DFT results

With RPBE+D3, we obtain for the (100) surface of In2AlAs3 [I-4m2] (6.4 Å film) an ionization potential of 4.95 eV.
With PBEsol, we obtain for the (11-20) TiNbRu4Al2 surface [R-3m, no. 166] (10.7 Å film) (remark: doubtful) a density of states within about 0.2 eV of the Fermi level of 0.486 states/eV per atom.
Calculations on GeCrTe3 [R-3] with LDA (remark: doubtful: the gap is so narrow that the bands may be crossed or inverted) yield a calculated band gap of 0.12 eV. Measurements on it find a band gap of 0.6 eV (indirect, approximate).
Calculations on rhombohedral Sb with r²SCAN yield a density of states within about 0.4 eV of the Fermi level of 0.169 states/eV per atom.
Calculations on a two-dimensional structure of CuI [P3m1, no. 156] (3 layers) with LDA yield a hole mass (harmonic mean over directions) of 0.522 m_e.
Calculations on Ga3AlIn2Sb6 [Cm, no. 8] with PBEsol (remark: doubtful: the cell and its end members may not have kept one structure) yield an energy of mixing from GaAlSb2 and GaInSb2 in the Cm structure of 5.207 meV/atom.
With PBEsol, we obtain for the (110) HfFeSe surface [F-43m, no. 216] (10.1 Å film) (remark: doubtful) a work function of 3.69 eV.
With PBE, we obtain for a neutral Ga vacancy defect (VGa) in CuAu-ordered Ga0.5Al0.5N (32-atom cell, from the pure elements) (remark: doubtful: it includes the strain energy of another functional's geometry) a defect formation energy of 6.86 eV.
Calculations on LaRh2As2 [P4/nmm] with WC (remark: doubtful: it includes the strain energy of another functional's geometry) yield an energy of formation of -0.95 eV per atom.
With PBEsol, we obtain for Al at the Hg position (AlHg) (site 3 of 3) in ordered Cd0.4Hg0.6Te [R3m, no. 160] (11.1% Al) a lattice constant a of 4.628 Å, a lattice constant c of 55.77 Å, a mean distance from the doped site to its 4 nearest neighbours of 2.665 Å and a change in volume per atom of -0.280 %.
Calculations on α-GeTe [R3m] with PBE (remark: doubtful) yield a lattice constant c of 10.92 Å. In experiments on it, a = 4.156, c = 10.663 Å (rhombohedral).
With PBEsol, we obtain for ordered Sc0.6Al0.4N [I4/mmm, no. 139] a calculated gap between filled and empty levels of 0.174 eV.
With PBE+rVV10L, we obtain for a two-dimensional structure of alpha-SnO (4 layers) a calculated band gap of 0.26 eV. Experimentally, SnO (P4/nmm) has an optical gap of 4.2 eV (nanostructure, 1 layer, electron energy-loss onset).
Calculations on the (10-10) KSnAs surface [P6_3mc, no. 186] (14.2 Å film) with PET-MAD-S 1.6 (machine-learned potential) (remark: doubtful: the cells may differ in a second way, such as a distortion that only some of them made, so their differences needn't come from the stated change) yield a surface energy of 0.63 J/m².
Calculations on ordered Cd0.2Zn0.8S0.8Te0.2 [R3m, no. 160] with PBEsol (remark: doubtful: it includes the strain energy of another functional's geometry) yield an energy of formation of -0.57 eV per atom.
With vdW-DF2, we obtain for neutral antisite Mg on the Zn sublattice (MgZn) in ordered Mg0.5Cd0.25Zn0.25S [R3m, no. 160] (32-atom cell, from the pure elements) (remark: doubtful: it includes the strain energy of another functional's geometry) a defect formation energy of -1.36 eV.